{"formula": "Ag2Mo2O7 (silver dimolybdate)", "sg": "P-1", "xc": "revPBE", "remark": "it relaxed far from the starting structure", "optical permittivity ε_opt": 2.59}
{"formula": "hedenbergite (CaFeO6Si2)", "xc": "HSE06", "optical permittivity ε_opt": 3.00}
{"formula": "hexagonal gallium(II) sulfide", "xc": "B3LYP", "remark": "it relaxed far from the starting structure", "optical permittivity ε_opt": 3.81, "expt.": "electronic permittivity 6.54 (beta, hexagonal layered, single crystal, in the basal plane, 300 K, refractive index dispersion from transmission and reflection)"}
{"formula": "columbite cobalt niobate", "case": "lattice parameters and atomic positions from r2SCAN+U", "xc": "HSE06", "remark": "on the structure from r²SCAN+U", "optical permittivity ε_opt": 4.93}
{"formula": "rock-salt RbF", "sg": "Fm-3m", "case": "on the r2SCAN structure", "xc": "r2SCAN with independent particles and HSE06's gap", "optical permittivity ε_opt": 2.05, "expt.": "electronic permittivity 2 (square of refractive index)"}
{"formula": "orthorhombic cesium lead bromide", "xc": "revPBE+D3", "optical permittivity ε_opt": 4.24}
{"formula": "InI", "sg": "Cmcm", "xc": "PBE0", "optical permittivity ε_opt": 7.38, "expt.": "electronic permittivity 7.7"}
{"formula": "alpha-lithium orthoborate", "xc": "HSEsol", "optical permittivity ε_opt": 2.51}
{"formula": "magnesite (magnesium carbonate)", "sg": "R-3c", "xc": "HSEsol", "optical permittivity ε_opt": 2.65}
{"formula": "chalcopyrite zinc silicon phosphide", "sg": "I-42d", "xc": "r2SCAN+D3", "optical permittivity ε_opt": 9.48, "expt.": "electronic permittivity 9.68 (along c, 300 K, infrared reflectivity)"}
{"formula": "trirutile-type magnesium tantalate", "xc": "LDA", "optical permittivity ε_opt": 5.16}
{"formula": "olivine lithium magnesium phosphate", "xc": "PBEsol", "optical permittivity ε_opt": 2.73}